r²SCAN predicts that hexagonal Hf4SnB4S (P-6m2, #187) has a density of 11.08 g/cm³, an energy above competing phases of 29 meV/atom, a cohesive energy of 6.68 eV/atom and a states at Fermi level of 0.18 per eV per atom.

r²SCAN gives tetragonal BaIrGe2P (I4mm, #107) a formation energy of -0.66 eV/atom.

r2SCAN linear response gives cubic LiMnNiSi (F-43m, #216) (transition: Curie) a mean-field Curie temperature by linear response of 1664 K, a Curie-Weiss temperature by linear response of 1664 K and a magnon bandwidth by linear response of 266 meV.

r²SCAN predicts that tetragonal USbAs (P4/nmm, #129) has a bulk modulus of 78 GPa.

r²SCAN gives tetragonal Sc2ZrH6 (I4/mmm, #139) a density of 3.82 g/cm³, an energy above competing phases of -14 meV/atom, a cohesive energy of 3.81 eV/atom and a states at Fermi level of 0.20 per eV per atom.

GGA-PBE gives orthorhombic ScMg2Ni (Cmcm, #63) a density of 3.28 g/cm³, an energy above competing phases of 44 meV/atom, a cohesive energy of 3.18 eV/atom and a states at Fermi level of 0.76 per eV per atom.

r²SCAN gives cubic TaFeP (F-43m, #216) a shear modulus of 119.1 GPa and a Young's modulus of 306 GPa.

GGA-PBE predicts that monoclinic NiFeS4 (P21/c, #14) has a volume of 14.1 Å³/atom.

HSEsol gives BaSrI4 (P21/m) a volume of 44.6 Å³/atom.

r²SCAN gives monoclinic NaYS2 (C2/m, #12) a shear modulus of 38 GPa and a Young's modulus of 92 GPa.

r2SCAN+U predicts that monoclinic Rb6Mn7F20 (C2/m, #12) has a bulk modulus of 63 GPa.

r²SCAN gives monoclinic Ta6Ni7Ir2Pt5 (C2/m, #12) a density of 16.74 g/cm³, a cohesive energy of 6.69 eV/atom and a states at Fermi level of 0.42 per eV per atom.

r²SCAN gives orthorhombic LaLuO3 (Pnma, #62) a bulk modulus of 155 GPa.

r²SCAN gives tetragonal ScMo2Al4 (I4/mmm, #139) a bulk modulus of 146 GPa.

r²SCAN predicts that hexagonal TiNiP (P63/mmc, #194) (non-spin-polarized) has a bulk modulus of 181 GPa.

r²SCAN gives tetragonal GdYb4O5 (I4/m, #87) a volume of 13.7 Å³/atom.

HSE gives triclinic NiSe4S2Br2 (P-1, #2) a calculated least direct gap of 1.91 eV.

GGA-PBE gives orthorhombic WNiB (Pnma, #62) a formation energy of -0.36 eV/atom.

r2SCAN0 gives CsCl-type CsF (Pm-3m, #221) a volume of 23.7 Å³/atom. Experimentally, CsF (Fm-3m) has a volume of 27.11 Å³/atom (diffraction).

r²SCAN predicts that orthorhombic Rb2PdI5 (Cmmm, #65) has a formation energy of -0.97 eV/atom.

r²SCAN gives LiNi3Fe2O8 (R-3m) a net magnetic moment of 0.00 μB/atom.

HSEsol predicts that orthorhombic Cs2AgBi (Cmcm, #63) has a calculated least direct gap of 1.38 eV, a density of 5.69 g/cm³ and an energy above competing phases of -21 meV/atom.

r²SCAN gives tetragonal NaBaAs (P4/nmm, #129) an electronic permittivity by r2SCAN of 8.11.

r2SCAN+rVV10 predicts that monoclinic RbCrTi3O8 (Cm, #8) has a shear modulus of 55 GPa and a Young's modulus of 146 GPa.